Computed values

We ran HSE06 on In2AlB3N6 (P-6, #174) and found that its calculated energy gap is 3.18 eV. We ran PBE0@PBE on Cd2ZnCl6 (P-3m1) (+1.5% uniaxial strain along [11-20]) and found that its calculated energy gap is 5.73 eV. We ran HSE06@PBE on ordered Sn0.5Ge0.1Si0.4 (Imm2, #44) (ε_biax = -3% in the (001) plane, all other strains zero) and found that its calculated energy gap is 0.69 eV. We ran PBEsol on marcasite-type RuSb2 (Pnnm, #58) ((001) in-plane biaxial strain of -2%) and found that its calculated energy gap is 0.00 eV. In the lab, unstrained RuSb2 (Pnnm) shows a band gap of 0.33 eV (electrical transport).